Computed values

Formula, Symmetry, System, Functional, Remark, Result, experimental value
YCo2Sn, Fm-3m, -, PBEsol+SOC, -, "near-Fermi-level density of states (DOS, window half-width ≈ 0.2 eV) 0.483 states/eV per atom; maximum local spin moment 0.641 Bohr magnetons; largest absolute orbital contribution to an atom's magnetic moment 0.034 Bohr magnetons", -
hexagonal scandium telluride Sc2Te, P63/mmc, -, HSE, -, "near-Fermi-level density of states (DOS, window half-width ≈ 0.2 eV) 1.471 states/eV per atom", -
tetragonal calcium iridium gallium silicide Ca2Ir2GaSi, P4mm, -, r²SCAN, -, "near-Fermi-level density of states (DOS, window half-width ≈ 0.2 eV) 0.426 states/eV per atom; orientationally averaged unscreened plasma frequency 3.039 eV; ωp (basal plane) 3.243 eV; ωp ∥ c 2.584 eV; direction-averaged resistivity scaling figure of merit (ρ0λ) 22.00 10⁻¹⁶ Ω m²; basal-plane resistivity scaling figure of merit (ρ0λ) 19.77 10⁻¹⁶ Ω m²", -
Fe3GaN, Pm-3m, -, MS0, -, "near-Fermi-level density of states (DOS, window half-width ≈ 0.2 eV) 0.606 states/eV per atom", -
hexagonal Ba2Zn2GeSn, P-6m2, -, PBEsol+D3(BJ), -, "near-Fermi-level density of states (DOS, window half-width ≈ 0.2 eV) 0.306 states/eV per atom", -
Sc3CdGa2, P4/mmm, -, optB88-vdW, -, "near-Fermi-level density of states (DOS, window half-width ≈ 0.2 eV) 0.644 states/eV per atom", -
PdPt3Ag, C2/c, -, LDA, -, "near-Fermi-level density of states (DOS, window half-width ≈ 0.2 eV) 1.532 states/eV per atom", -
cubic magnesium gallium oxide Mg3GaO, Pm-3m, -, r2SCAN+rVV10, -, "near-Fermi-level density of states (DOS, window half-width ≈ 0.2 eV) 0.262 states/eV per atom; orientationally averaged unscreened plasma frequency 6.019 eV; direction-averaged resistivity scaling figure of merit (ρ0λ) 12.63 10⁻¹⁶ Ω m²", -
tetragonal Sr2Y intermetallic, I4/mmm, constrained to the Sr2Ca lattice, GGA-PBEsol, doubtful, "near-Fermi-level density of states (DOS, window half-width ≈ 0.2 eV) 2.185 states/eV per atom; orientationally averaged unscreened plasma frequency 2.113 eV; ωp (basal plane) 2.311 eV; ωp ∥ c 1.648 eV", -
tetragonal diniobium carbide, P42/mnm, -, r²SCAN, -, "near-Fermi-level density of states (DOS, window half-width ≈ 0.2 eV) 0.499 states/eV per atom; orientationally averaged unscreened plasma frequency 4.898 eV; ωp (basal plane) 4.822 eV; ωp ∥ c 5.047 eV; direction-averaged resistivity scaling figure of merit (ρ0λ) 10.94 10⁻¹⁶ Ω m²; basal-plane resistivity scaling figure of merit (ρ0λ) 11.27 10⁻¹⁶ Ω m²", -
orthorhombic Mo3Rh intermetallic, Immm, -, r²SCAN, -, "near-Fermi-level density of states (DOS, window half-width ≈ 0.2 eV) 0.960 states/eV per atom; Fermi velocity averaged over the Fermi surface 3.719 10⁵ m/s; orientationally averaged unscreened plasma frequency 5.569 eV; direction-averaged resistivity scaling figure of merit (ρ0λ) 7.751 10⁻¹⁶ Ω m²", -
D019 Fe3Sn, P63/mmc, +1% uniaxial strain along [1-100], OFR2, -, "near-Fermi-level density of states (DOS, window half-width ≈ 0.2 eV) 0.563 states/eV per atom; degree of spin polarisation around EF -2.03 %; maximum local spin moment 2.388 Bohr magnetons; strain energy 0.446 meV per atom; uniaxial stress σ (positive in tension) 1.204 GPa", "unstrained Fe3Sn (P63/mmc): ordered moment 2.27 μB (single crystal, for Fe, 2 K, SQUID saturation magnetisation per Fe)"
Cr3Si-type PtV3, -, uniaxially strained by +0.75% along [110], HSE, -, "near-Fermi-level density of states (DOS, window half-width ≈ 0.2 eV) 0.932 states/eV per atom; strain energy 0.656 meV per atom; uniaxial stress σ (positive in tension) 2.146 GPa", -
tetragonal Mo4VRu intermetallic, P4/mmm, constrained to the Nb4VRu lattice, r²SCAN, -, "near-Fermi-level density of states (DOS, window half-width ≈ 0.2 eV) 0.944 states/eV per atom; orientationally averaged unscreened plasma frequency 3.879 eV; ωp (basal plane) 4.228 eV; ωp ∥ c 3.063 eV; direction-averaged resistivity scaling figure of merit (ρ0λ) 11.15 10⁻¹⁶ Ω m²; basal-plane resistivity scaling figure of merit (ρ0λ) 9.461 10⁻¹⁶ Ω m²", -
trigonal hafnium zirconium vanadium nitride HfZrVN3, P3m1, -, HSEsol, not the ground state; doubtful, "near-Fermi-level density of states (DOS, window half-width ≈ 0.2 eV) 0.400 states/eV per atom", -
cubic TaNbMoNi intermetallic, F-43m, -, PBEsol+SOC, -, "near-Fermi-level density of states (DOS, window half-width ≈ 0.2 eV) 1.125 states/eV per atom", -
tetragonal RuPtGa2 intermetallic, P4/mmm, -, LDA, -, "near-Fermi-level density of states (DOS, window half-width ≈ 0.2 eV) 0.308 states/eV per atom", -
cubic ZrZn2Ga intermetallic, Fm-3m, -, r²SCAN, -, "near-Fermi-level density of states (DOS, window half-width ≈ 0.2 eV) 0.524 states/eV per atom; Fermi velocity averaged over the Fermi surface 6.868 10⁵ m/s; orientationally averaged unscreened plasma frequency 6.818 eV; direction-averaged resistivity scaling figure of merit (ρ0λ) 8.047 10⁻¹⁶ Ω m²", -
tetragonal CdZnGe2Bi4, I-4, "-4.5% equibiaxial strain in (001), other strain components zero", HSE, -, "near-Fermi-level density of states (DOS, window half-width ≈ 0.2 eV) 0.026 states/eV per atom; strain energy 42.76 meV per atom; mean in-plane stress σ∥ (positive = tensile) -5.095 GPa", -
Ta4GeSiN2, P-6m2, on the lattice of V4GeSiN2, SCAN, -, "near-Fermi-level density of states (DOS, window half-width ≈ 0.2 eV) 0.489 states/eV per atom", -
tetragonal Ti2Nb intermetallic, I4/mmm, -, vdW-DF-cx, -, "near-Fermi-level density of states (DOS, window half-width ≈ 0.2 eV) 1.591 states/eV per atom; Fermi velocity averaged over the Fermi surface 2.882 10⁵ m/s", -
orthorhombic CaAgZnAl2 intermetallic, Imm2, constrained to the SrAgZnAl2 lattice, AM05, -, "near-Fermi-level density of states (DOS, window half-width ≈ 0.2 eV) 0.448 states/eV per atom", -
cubic manganese cobalt germanide MnCo2Ge, Fm-3m, uniaxially strained by +0.8% along [111], rev-vdW-DF2+SOC, -, "near-Fermi-level density of states (DOS, window half-width ≈ 0.2 eV) 0.313 states/eV per atom; maximum local spin moment 3.004 Bohr magnetons; largest absolute orbital contribution to an atom's magnetic moment 0.029 Bohr magnetons", "unstrained MnCo2Ge (Fm-3m): ordered moment 3.25 μB (for Mn, XMCD)"
trigonal NbTiCN, P-3m1, constrained to the TiMoCN lattice, optB88-vdW, -, "near-Fermi-level density of states (DOS, window half-width ≈ 0.2 eV) 0.430 states/eV per atom", -
hexagonal cobalt silicide Co3Si, P63/mmc, "+3% equibiaxial strain in (10-10), other strain components zero", LDA, -, "near-Fermi-level density of states (DOS, window half-width ≈ 0.2 eV) 1.237 states/eV per atom; strain energy 34.54 meV per atom; mean in-plane stress σ∥ (positive = tensile) 17.76 GPa", -
tetragonal AgNi7 intermetallic, P4/mmm, constrained to the AgCu7 lattice, r2SCAN+rVV10, -, "near-Fermi-level density of states (DOS, window half-width ≈ 0.2 eV) 1.210 states/eV per atom; degree of spin polarisation around EF -74.36 %; maximum local spin moment 0.832 Bohr magnetons", -
tetragonal copper gallium bismuth selenide CuGa3Bi2Se2, P-4m2, -, LDA, -, "near-Fermi-level density of states (DOS, window half-width ≈ 0.2 eV) 0.160 states/eV per atom; modulus of rigidity (Hill average) 23.62 GPa; Young's modulus (Voigt–Reuss–Hill average) 62.30 GPa; elastic constant C11 93.53 GPa; elastic constant C12 35.26 GPa; elastic constant C13 46.46 GPa", -
orthorhombic tantalum sulfide Ta2S5, Cmmm, -, r2SCAN+D3(BJ)-ATM, -, "near-Fermi-level density of states (DOS, window half-width ≈ 0.2 eV) 0.492 states/eV per atom", -
tetragonal Ru2NiGa intermetallic, P4/mmm, -, WC, -, "near-Fermi-level density of states (DOS, window half-width ≈ 0.2 eV) 0.942 states/eV per atom; Fermi velocity averaged over the Fermi surface 3.635 10⁵ m/s", -
monoclinic In2GaP2Bi, Cm, -, r²SCAN, -, "near-Fermi-level density of states (DOS, window half-width ≈ 0.2 eV) 0.028 states/eV per atom", -
MnP-type nickel monosilicide, Pnma, -, LDA, doubtful, "near-Fermi-level density of states (DOS, window half-width ≈ 0.2 eV) 0.232 states/eV per atom", -
tetragonal MnMoAl intermetallic, P4/nmm, -, PBEsol+SOC, -, "near-Fermi-level density of states (DOS, window half-width ≈ 0.2 eV) 0.853 states/eV per atom", -